First-principles data

1. 2H-niobium diselenide, 2D slab, 1L nanosheet: r2SCAN+D3(BJ) workfunction 5.7 eV [experimental value: NbSe2 (P63/mmc): work function = 5.9 eV]
2. Nb1 Te4 W1 (Cm, #8), 2D slab, 2-layer: r²SCAN workfunction 5.0 eV
3. WC-type vanadium mononitride(11$\bar{2}$0) surface (P$\bar{6}$m2, #187), 4.1 Å thin film: PBE workfunction 4.0 eV [experimental value: VN (Fm-3m): work function = 2.75 eV (thermionic emission)]
4. Co3NiCu2 (C2/m), (100) surface, 8.3 Å film: LDA workfunction 5.2 eV
5. O4 Ru1 V1(010) surface (Cmmm, #65), 13.3 Å thin film: PBE workfunction 6.2 eV
6. C1 K4 Se1 Zn1(11$\bar{2}$0) surface (R3m, #160), 8.3 Å thin film: PBE (remark: doubtful) workfunction 2.3 eV
7. C5 Hf1 Ta2 V2(010) surface (Immm, #71), 4.4 Å thin film: PBE workfunction 3.1 eV
8. bcc iron(001) surface (Im$\bar{3}$m, #229), 9.9 Å thin film: PBEsol workfunction 4.0 eV [experimental value: work function = 4.4 eV ((001) face, approximate value)]
9. fcc scandium(111) surface, 5.4 Å thin film: LDA workfunction 3.0 eV [experimental value: Sc (P63/mmc): work function = 3.5 eV]
10. o-zirconium ruthenium phosphide(010) surface, 3.9 Å thin film: PBEsol workfunction 4.1 eV
11. CaMnBi2 (P4/nmm), (100) surface, 9.1 Å film: LDA (remark: not the ground state) workfunction 4.0 eV
12. Al4 Ba1(100) surface (I4/mmm, #139), 9.2 Å thin film: RPBE workfunction 3.4 eV
13. C1 Ca1 O1, thin film exposing the (100) face, roughly 9 Å in thickness, outermost C sites occupied by B: PBE workfunction 2.6 eV
14. pyrite-type palladium diantimonide(001) surface, 13.1 Å thin film: PBE workfunction 4.5 eV
15. Cd2 Se2 Sn1 Te1(11$\bar{2}$0) surface (P$\bar{3}$m1, #164), 8.3 Å thin film: PBEsol workfunction 4.5 eV
16. Cd1 N2 Zr1(10$\bar{1}$0) surface (R$\bar{3}$m, #166), 5.7 Å thin film: PBEsol workfunction 3.9 eV